Calculated properties

Ti2P4S in P-6m2 by PBEsol → ΔH_f -0.10 eV atom⁻¹
HfNbCr2Mo4 in P4/mmm, -1% uniaxial strain along [001] by r2SCAN (remark: doubtful: the average over energy may be far from the value at the Fermi level itself, and can even change the other way) → DOS near E_F (about ±0.2 eV) 0.670 states/eV per atom
raspite (lead tungstate) in P2_1/c, +1% uniaxial strain along [100] by PBE → lattice parameter a 5.754 Å, lattice constant b 5.066 Å, length of lattice vector c 13.90 Å, calculated density 7.926 g/cm3, mean NN distance 1.943 Å, minimum first-shell distance around W 1.791 Å [observed: PbWO4 (P21/c): a = 5.566 Å (single crystal, single-crystal X-ray diffraction, on the paper's own axes); unstrained PbWO4 (raspite, P21/c): density = 8.465 g/cm³]
ZrS2 in Fm-3m by WC (remark: doubtful) → DOS near E_F (about ±0.2 eV) 0.198 states/eV per atom